Formula  Space group  System  Functional  Remark  Calculated smallest direct gap [eV]  observed
LaTiTaO$_{6}$  P312  -  GW (G0W0 from PBE)  -  5.335  -
LiCuBr$_{2}$  -  2D sheet, +0.5% in-plane uniaxial strain perpendicular to the shortest lattice vector  GLLB-SC  -  4.996  -
β-InSe  -  -  MS2  -  0.728  band gap = 1.34 eV (as the energy of the lowest free exciton, at 17 K, by optical absorption, on a single crystal)
ordered Sn$_{0.5}$Ge$_{0.5}$Se  Pmc2$_{1}$  -  HSE06@PBE  -  1.201  -
ordered Mg$_{0.5}$Zn$_{0.5}$O  R-3m  -  AM05  -  2.922  Mg0.5Zn0.5O (alloy, P63mc): band gap = 4.5 eV (film)
Sc$_{4}$InAlN$_{6}$  C2/m  under uniaxial strain of +2% in the [001] direction, other dimensions fixed  PBE0  -  2.903  -
cubic perovskite CaHfO3  Pm-3m  -  HSE06@PBE  -  5.760  -
InGaPSb  Pmm2  -0.8% equibiaxial strain in (010)  r²SCAN  doubtful: the gap is so narrow that the bands may be crossed or inverted  0.047  -
Mg2OsH6  Fm-3m  +1.5% biaxial strain in the (111) plane  GW (G0W0 from PBE)  -  4.615  -
BaSrZr$_{2}$O$_{6}$  Fm-3m  -  PBEsol  -  3.221  -
ordered Mg$_{0.5}$Zn$_{0.5}$Se  R-3m  +2% uniaxial strain parallel to [0001]  PBEsol  -  0.539  -
GeSiO4  I41/a  on the lattice of SnSiO4  PBE0@PBE  -  3.394  -
SnGeSi$_{2}$O$_{8}$  P3  -  HSE06@PBE  -  4.875  -
Ge3Si3N8  Pm  +1.6% biaxial strain in the (001) plane, other dimensions held  HSE06@PBE  -  4.631  -
YOBiS$_{2}$  P4/nmm  -  PBE+D3(BJ)-ATM  doubtful: the k-points may have missed a band edge, or a crossing of bands  0.854  -
Bi$_{2}$O$_{2}$S  I4/mmm  -  HSE06  -  2.273  -